First-principles data

Ag2PdCl5 (P-1) | G₀W₀@r2SCAN, before the exciton | calculated band gap by G0W0, before the exciton 0.43 eV
cubic barium cobaltate | r2SCAN+U | calculated band gap 0.00 eV
TmAu (Cmcm) | PBEsol | formation energy -0.93 eV per atom
Mg2Al2S5 (P-3m1) | HSE06 | calculated least direct gap 3.22 eV
Rb2K2V4O11 (C2) | r2SCAN+U (remark: the magnetic order is undecided) | net magnetic moment 0.11 μB per atom
Sr2Mg2Mn2Ge3 (I4mm) | r2SCAN | energy above competing phases 40 meV/atom
NaClO4 (I41/a), no spin | r2SCAN | volume 12.4 Å³ per atom [experiment: NaClO4 (Cmcm): volume = 13.58 Å³/atom (diffraction)]
potassium monoferrite (I-42d) | r2SCAN | formation energy -1.80 eV per atom [experiment: KFeO2 (Pbca): formation enthalpy = -691 kJ/mol (298 K, thermochemical tables)]
Sc2InCl5F2 (C2/m) | r2SCAN+rVV10 | shear modulus 16.8 GPa | Young's modulus 41.7 GPa
NiAlSi (F-43m), no spin | r2SCAN | volume 13.7 Å³ per atom
BaGa2SnSe6 (P1) | HSE06 | calculated least direct gap 2.17 eV [experiment: BaGa2SnSe6 (trigonal, R3): band gap = 1.95 eV]
ZrSeS2 (Pm) | r2SCAN+rVV10 | volume 21.8 Å³ per atom
silver tantalate (R-3c) | r2SCAN | density 9.23 g/cm³ | energy above competing phases -1 meV/atom | cohesive energy 6.10 eV/atom [experiment: AgTaO3 (perovskite type): density = 9.244 g/cm³ (X-ray cell volume)]
Ca5CdSn3 (R-3m) | PBEsol | net magnetic moment 0.00 μB per atom
lithium iodide (Fm-3m) | r2SCAN | density 4.08 g/cm³ | cohesive energy 2.78 eV/atom [experiment: density = 4.1 g/cm³, cohesive energy = 130 kcal/mol (heat of vaporization)]
La3Fe2Ta2O12 (P1) | PBE | formation energy -2.71 eV per atom
MgNbAu2 (Fm-3m) | r2SCAN | density 12.00 g/cm³ | energy above competing phases 192 meV/atom | cohesive energy 3.96 eV/atom | states at Fermi level 0.64 per eV per atom
tin dichloride (Cm) | r2SCAN+rVV10 | net magnetic moment 0.00 μB per atom
Be2SiON2 (I-4m2) | r2SCAN | formation energy -1.90 eV per atom
cubic K2Sn2O3 | PBE | volume 22.1 Å³ per atom [experiment: K2Sn2O3 (R-3m): volume = 21.28 Å³/atom (diffraction)]
AgIn2S3I (Cm) | HSE06 | calculated least direct gap 1.74 eV
AgCo2CrSe4 (C2/m) | r2SCAN | net magnetic moment 0.00 μB per atom
ThZrCl8 (I-4) | HSE06 | calculated least direct gap 4.09 eV
BaAu2ThO4 (C2/m) | HSE06 | formation energy -2.18 eV per atom
lanarkite-type lead oxymolybdate | r2SCAN+rVV10 | shear modulus 19 GPa | Young's modulus 49 GPa
Sr2Fe3As4 (Ibam) | a learned potential, on a structure that the potential relaxed and DFT didn't | volume by a learned potential, on a structure that it relaxed and DFT didn't 19.68 Å³ per atom | formation energy by a learned potential, on a structure that it relaxed and DFT didn't -0.613 eV per atom | energy above rivals by a learned potential, on a structure that it relaxed and DFT didn't 40 meV per atom
Ba2HfTcO6 (P4/mmm) | r2SCAN | largest atomic moment 1.56 μB | magnetisation 0.00 T | lead of parallel spins over the best other order -274 meV per magnetic atom
Y3Au3Sb4 (I-43d), compare: elements | PBEsol | band gap in PBEsol 0.60 eV
LiTaN2 (P3m1) | r2SCAN | density 8.05 g/cm³ | energy above competing phases 74 meV/atom | cohesive energy 5.98 eV/atom
Mn4FeSb5 (C2/c), transition: Curie | PBE | energy of disordered spins above the order 77 meV per spin | share of their size that disordered spins keep 96 % | change of pressure as the spins disorder -1.0 GPa
Cr2SbO6 (C2/m) | r2SCAN+U | largest atomic moment 2.19 μB | magnetisation 0.63 T | lead of parallel spins over the best other order 10 meV per magnetic atom
Rb2As4O7 (C2) | r2SCAN | net magnetic moment 0.00 μB per atom